Calculated properties

ordered Cd0.25Zn0.75O (R-3m, rhombohedral) was studied in r2SCAN, where its lattice constant a equals 3.094 Å, its lattice constant c equals 30.64 Å, its density equals 7.305 g/cm³, its mean distance to the nearest neighbour equals 2.172 Å, its shortest distance from Cd to its first shell of neighbours equals 2.330 Å and its longest distance from Cd to its first shell of neighbours equals 2.330 Å.

Within r2SCAN, a 2D sheet of NbS2 (-1% uniaxial strain in its plane, at right angles to a shortest lattice vector) is found to have a lowest optical phonon at the zone centre (negative if imaginary) of 207.7 cm⁻¹.

GdCdAsO (P4/nmm, tetragonal) was studied in PBEsol+SOC, where its largest spin moment on one atom equals 6.720 μB and its largest orbital moment on one atom, in size equals 0.034 μB.

Within HSE06, SnHfMoS6 (P3m1, trigonal) (at 2 GPa) is found to have a density of states within about 0.2 eV of the Fermi level of 0.146 states/eV per atom.

Within HSE06+D3, ZrAs2O6F2 (P-3m1, trigonal) (-2.4% uniaxial strain along [0001]) is found to have a computed band gap of 5.85 eV.

Within r2SCAN, KMoOsO6 (P-31c, trigonal) is found to have a density of 5.031 g/cm³, a mean distance to the nearest neighbour of 2.024 Å, a lattice constant a of 5.241 Å and a lattice constant c of 11.69 Å.

Experimentally, unstrained C9H5N (P-1) has a volume of 11.57 Å³/atom (173 K, diffraction). Within PET-OMAD-S+D3(BJ) (machine-learned potential), C9H5N (P-1, triclinic) (-0.75% biaxial strain in the (001) plane) is found to have a volume of 10.3 Å³/atom.

Mn2InGe (P4/mmm, tetragonal) was studied in PET-OMat-S (machine-learned potential), where its shear modulus (Hill average) equals 18.30 GPa, its Young's modulus (Hill average) equals 50.95 GPa, its elastic constant C11 equals 140.8 GPa, its elastic constant C12 equals 62.16 GPa, its elastic constant C13 equals 66.88 GPa and its elastic constant C33 equals 75.92 GPa.

TbInS2 (R-3m, rhombohedral) was studied in WC, where its computed band gap equals 0.00 eV.

Zr2RhNiCu2In2 (P-4m2, tetragonal) was studied in optPBE-vdW, where its computed band gap equals 0.00 eV.

Within HSE06, CaAlCl6 (Fm-3m) is found to have a computed band gap of 0.00 eV.

As measured, Cs2UO2Cl4 (C2/m) has a refractive index of 1.695 (at 589 nm, greatest principal value). Within r2SCAN, Cs2UO2Cl4 (C2/m) is found to have a lowest optical phonon at the zone centre (negative if imaginary) of 35.86 cm⁻¹, a mean electronic relative permittivity of 2.763 and a long-wavelength refractive index (mean over directions) of 1.662.

Cs2IrF6 (Fm-3m, cubic) was studied in mBEEF, where its density of states within about 0.2 eV of the Fermi level equals 0.914 states/eV per atom, its spin polarisation near the Fermi level equals -99.98 % and its largest spin moment on one atom equals 0.719 μB.

Cu2ZnSiS2Se2 (Fmm2) (at 8 GPa) was studied in revM06, where its computed smallest direct gap equals 4.028 eV.

C6H6N4O2 (P-1, triclinic) (-1% biaxial strain in the (100) plane) was studied in HSE06+D3(BJ) (remark: doubtful), where its mean electron mass equals 2.67 m_e.

MgIn2HfO6 (R-3) was studied in PBEsol, where its mean electron mass equals 0.32 m_e.

Cs3Bi (P6_3/mmc, hexagonal) was studied in PET-MAD-S 1.6 (machine-learned potential), where its volume equals 59.1 Å³/atom.

Within PBEsol, NbRu4Al (F-43m, cubic) is found to have a bulk modulus of 255 GPa.

Within LDA, TiZr2Rh4Zn (R-3m) is found to have a density of states within about 0.2 eV of the Fermi level of 0.931 states/eV per atom.

Within LDA, HfTi3C3Si (R3m) (+1% uniaxial strain along [0001], other dimensions held) is found to have a computed band gap of 0.00 eV.

NbRu5CoAl5 (I-4m2, tetragonal) was studied in r2SCAN, where its elastic constant C33 equals 379.1 GPa, its elastic constant C44 equals 118.0 GPa, its Poisson's ratio (Hill average) equals 0.272, its longitudinal speed of sound in a polycrystal equals 6.835 km/s, its transverse speed of sound in a polycrystal equals 3.828 km/s and its elastic Debye temperature equals 533.8 K.

Experiment gives HgS (β, F-43m) an electron mass of 0.028 m_e. cinnabar (HgS) (P3221) was studied in TASK, where its mean electron mass equals 0.46 m_e.

Within optB86b-vdW, Au2InGa2 (P6_3/mmc, hexagonal) (+1% uniaxial strain along [0001]) is found to have a volume of 20.5 Å³/atom.

InGa4AlP6 (Pmm2, orthorhombic) was studied in PET-MAD-S 1.6 (machine-learned potential), where its elastic Debye temperature equals 403.6 K.